DFT results

Crystal  Space group  System  measured  Method  Remark  Largest local magnetic moment (spin contribution) [μ_B]  E_strained − E_unstrained [meV per atom]  Mean biaxial stress (tension positive) [GPa]
Li2NiMn3O8  R-3m  +1% biaxial strain in the (0001) plane  unstrained LiNi0.5Mn1.5O4 (cation-ordered cubic spinel, P4332): ordered moment = 2.8 μB (for Mn, 5 K, neutron powder diffraction)  PBE  not the ground state  2.468  1.755  2.794